{"formula": "SrMnCdP", "sg": "P4/nmm", "xc": "hybrid DFT (HSE06)", "density of states within about 0.2 eV of the Fermi level [states/eV per atom]": 0.327, "spin polarisation near the Fermi level [%]": -42.62, "largest spin moment on one atom [μB]": 4.351}
{"formula": "SrCoCuGe2", "sg": "I-4m2", "xc": "MACE-MPA-0 (machine-learned potential)", "volume [Å³ per atom]": 18.5}
{"formula": "tetragonal gadolinium copper oxide (Gd2CuO4)", "sg": "I4/mmm, no. 139", "case": "under uniaxial strain of -1.6% in the [100] direction", "xc": "DFT (r2SCAN)", "magnetic moment [μB per atom]": 2.01}
{"formula": "CsHSb2MoO9", "sg": "P21/c", "xc": "DFT (PBEsol)", "lowest optical phonon at the zone centre (negative if imaginary) [cm⁻¹]": 26.03, "mean electronic relative permittivity": 3.573, "long-wavelength refractive index (mean over directions)": 1.890}
{"formula": "tetragonal Li2Au", "sg": "I41/amd, no. 141", "xc": "PET-OMAD-S (machine-learned potential)", "volume [Å³ per atom]": 15.1}
{"formula": "trigonal MoTi2Se2Te4", "sg": "P3m1, no. 156", "xc": "DFT (LDA)", "remark": "doubtful: it includes the strain energy of another functional's geometry", "formation energy [eV per atom]": -0.58}
{"formula": "BeMg3Se2Te2", "sg": "Pmm2", "xc": "DFT (PBEsol)", "formation energy [eV per atom]": -0.84}
{"formula": "rhombohedral CoRu3Sc2", "sg": "R-3m, no. 166", "case": "under uniaxial strain of +1% in the [0001] direction", "xc": "DFT (r2SCAN)", "density of states within about 0.2 eV of the Fermi level [states/eV per atom]": 0.701, "spin polarisation near the Fermi level [%]": -25.05, "largest spin moment on one atom [μB]": 1.466, "orbital moment of the most magnetic element [μB]": 0.085, "energy relative to the unstrained cell [meV/atom]": 1.096, "uniaxial stress, positive in tension [GPa]": 2.340}
{"formula": "trigonal SnPdTi6", "sg": "P-3, no. 147", "xc": "DFT (r2SCAN)", "formation energy [eV per atom]": -0.36}
{"formula": "L12 Mn3Ge", "sg": "Pm-3m, no. 221", "case": "-0.8% biaxial strain parallel to (111)", "xc": "WC", "magnetic moment [μB per atom]": 1.72, "measured": "unstrained Mn3Ge (D0_22, I4/mmm): saturation moment per atom 0.23 μB (298 K, composition Mn3.4Ge)"}
{"formula": "monoclinic MnAg2MgO4", "sg": "P2/m, no. 10", "xc": "PBEsol+SOC", "magnetic moment [μB per atom]": 0.37}
{"formula": "cubic AlCo7", "sg": "Fm-3m, no. 225", "xc": "DFT (r2SCAN)", "density of states within about 0.2 eV of the Fermi level [states/eV per atom]": 0.671, "spin polarisation near the Fermi level [%]": -61.83, "elastic constant C11 [GPa]": 218.4, "elastic constant C12 [GPa]": 180.3, "elastic constant C44 [GPa]": 138.3, "largest spin moment on one atom [μB]": 1.874}
{"formula": "MgTaO3", "sg": "Cmcm", "xc": "DFT (r2SCAN)", "formation energy [eV per atom]": -2.76}
{"formula": "LN-type zinc metatitanate", "case": "under +1.5% shear between [0001] and [1-100]", "xc": "MACE-MPA-0 (machine-learned potential)", "energy relative to the unstrained cell [meV/atom]": 0.402, "shear stress [GPa]": 0.799}
{"formula": "tetragonal SnCuPd2", "sg": "P4/mmm, no. 123", "xc": "optB88-vdW", "lowest optical phonon at the zone centre (negative if imaginary) [cm⁻¹]": 77.48}
{"formula": "monoclinic SnK2SeTe", "sg": "P21/m, no. 11", "case": "under uniaxial strain of +1.5% in the [010] direction", "xc": "DFT (PBEsol)", "energy relative to the unstrained cell [meV/atom]": 0.795, "uniaxial stress, positive in tension [GPa]": 0.492}
{"formula": "monoclinic ordered Cd0.75Zn0.25Te0.5Se0.5", "sg": "Pm, no. 6", "case": "P1-ordered, unlike-pair fraction 58%", "xc": "vdW-DF", "remark": "doubtful: it includes the strain energy of another functional's geometry", "energy relative to the C2 order [meV/atom]": 5.474}
{"formula": "triclinic C9H7N3OS", "sg": "P-1, no. 2", "xc": "SevenNet-0+D3(BJ) (machine-learned potential)", "volume [Å³ per atom]": 10.7, "measured": "volume 10.97 Å³/atom (298 K, diffraction)"}
{"formula": "Al3N2As", "sg": "I-4m2", "xc": "DFT (LDA)", "volume [Å³ per atom]": 13.4}
{"formula": "orthorhombic C2HCl5", "sg": "Pnma, no. 62", "case": "pressure: 1.5 GPa", "xc": "rVV10", "computed band gap [eV]": 4.09}
{"formula": "spinel zinc gallium oxide", "case": "uniaxially strained by +1.6% along [001], zero transverse strain", "xc": "vdW-DF3-opt1", "computed band gap [eV]": 2.30}
{"formula": "triclinic CH2P4", "sg": "P1, no. 1", "xc": "HSE12s", "computed smallest direct gap [eV]": 2.110}
{"formula": "orthorhombic boron monosulfide (BS)", "sg": "Fmm2, no. 42", "xc": "DFT (LDA)", "hole mass (harmonic mean over directions) [m_e]": 0.665, "measured": "BS (R-3m): hole mass 0.93 m_e (in the basal plane, 295 K, micro-ARPES)"}
{"formula": "monoclinic NbCuSe3", "sg": "C2/m, no. 12", "xc": "DFT (PBEsol)", "formation energy [eV per atom]": -0.37}
{"formula": "triclinic C8H20Cu2I2N4S4", "sg": "P-1, no. 2", "case": "pressure: 0.5 GPa", "xc": "DFT (LDA)", "remark": "doubtful", "hole mass (harmonic mean over directions) [m_e]": 5.491}
{"formula": "triclinic Pd5NiCo6Fe4", "sg": "P-1, no. 2", "xc": "DFT (PBEsol)", "density of states within about 0.4 eV of the Fermi level [states/eV per atom]": 1.090, "spin polarisation near the Fermi level [%]": -61.10, "largest spin moment on one atom [μB]": 2.688}
{"formula": "monoclinic CuRuCaSi2", "sg": "C2, no. 5", "xc": "DFT (r2SCAN)", "density [g/cm³]": 5.255, "mean distance to the nearest neighbour [Å]": 2.507, "lattice constant a [Å]": 5.828, "lattice constant b [Å]": 17.07, "lattice constant c [Å]": 5.762, "β of the conventional cell [°]": 120.3}
{"formula": "trigonal In2CuPd3", "sg": "P3m1, no. 156", "xc": "HISS", "remark": "doubtful", "density of states within about 0.2 eV of the Fermi level [states/eV per atom]": 0.294}
{"formula": "orthorhombic iridium monosilicide (IrSi)", "sg": "Pmmn, no. 59", "case": "fixed NiSi cell", "xc": "DFT (r2SCAN)", "density of states within about 0.2 eV of the Fermi level [states/eV per atom]": 0.680, "mean Fermi velocity [10⁵ m/s]": 3.769}
{"formula": "SrPbF6", "sg": "R-3", "xc": "DFT (r2SCAN)", "remark": "doubtful: two programs disagree under PBEsol", "hole mass (harmonic mean over directions) [m_e]": 3.852, "Poisson's ratio (Hill average)": 0.303}
{"formula": "tetragonal Bi5AlBa2", "sg": "I4mm, no. 107", "xc": "DFT (r2SCAN)", "remark": "without LO-TO splitting", "highest zone-center phonon [cm⁻¹]": 174}
{"formula": "potassium monoxide (K2O)", "case": "2D form, fixed Tl2O cell", "xc": "WC", "remark": "without LO-TO splitting", "highest zone-center phonon [cm⁻¹]": 408}